Calculated properties

chalcopyrite CuInSe2 (space group I-42d) by HSE06 => theoretical band gap 0.85 eV; vs experiment: band gap = 1.04 eV (chalcopyrite, single crystal, 300 K, spectroscopic ellipsometry)
Mg1 Rh5 (space group P-62m), +1% equibiaxial strain in (0001) by HSE06 => theoretical band gap 0.00 eV